Within PBE+U, the strontium titanium manganese oxide Sr4Ti2MnO10 (space group I4/mmm, no. 139) is found to have a net magnetization of 0.20 μ_B/atom.
When Ni0.5Pt0.5 (alloy, Fm-3m) is measured, the saturation moment per atom is 0.22 μB (average moment per atom). the Ni-Pt compound NiPt (space group P-6m2, no. 187) was studied in LDA, where its net magnetization equals 0.52 μ_B/atom.
SnSi3CGe3 (space group Cm, no. 8) (biaxially strained by +1% in the (100) plane) was studied in PBEsol, where its V/N equals 20.0 Å^3/atom.
the cadmium indium aluminum oxide CdInAlO4 (space group R3m, no. 160) (-1.5% strain along [0001], no Poisson relaxation) was studied in PBEsol, where its mean NN distance equals 1.979 Å, its minimum first-shell distance around In equals 2.162 Å and its longest In bond length in the first coordination shell equals 2.198 Å.
Within PBEsol, Zr4CrC2N3 (space group I4/mmm, no. 139) is found to have an average DOS within approximately ±0.2 eV of the Fermi level of 0.293 states/eV per atom, a spin polarization near the Fermi level of 13.94 % and a maximum local spin moment of 2.577 Bohr magnetons.
the strontium niobium titanium oxide Sr2NbTiO6 (space group P4/mmm, no. 123) was studied in LAK (remark: doubtful: it includes the strain energy of another functional's geometry), where its enthalpy of formation equals -3.34 eV per atom.
the lanthanum lutetium oxide LaLuO3 (space group P3m1, no. 156) was studied in PBEsol (remark: doubtful), where its hole effective mass m_h* harmonically averaged over directions equals 1.074 m₀.
the strontium zirconium oxide Sr4ZrO6 (space group R-3c, no. 167) was studied in PBEsol, where its enthalpy of formation equals -3.03 eV per atom.
Within PBEsol, Ta4BC (space group I422) (+6.75% shear strain between [001] and [100]) is found to have an average DOS within approximately ±0.2 eV of the Fermi level of 0.504 states/eV per atom, a strain energy of 30.71 meV per atom and a shearing stress (τ) of 11.07 GPa.
Within GLLB-SC, B2NP (space group P-6m2, no. 187) (at 4 gigapascals) is found to have a hole effective mass m_h* harmonically averaged over directions of 0.091 m₀.
Within PBE, BiIn2GaO6 (space group R3) (remark: without LO-TO splitting) is found to have a highest Γ-point phonon frequency of 576 1/cm.
PbSrTi2O6 (space group Pmm2) was studied in PBE (remark: without LO-TO splitting), where its highest Γ-point phonon frequency equals 749 1/cm.